Calculated properties

## In7GaP6Sb2 [Cm], Ge substituting for In (site 4 of 5), 1 in 14
r²SCAN results
calculated widest gap near the Fermi level: 0.348 eV
calculated gap between filled and empty levels: 0.000 eV

## AgNCO [Cmcm]
PBEsol+D3 results
calculated widest gap near the Fermi level: 2.210 eV
calculated gap between filled and empty levels: 2.210 eV
expt.: optical gap = 4.0 eV (optical)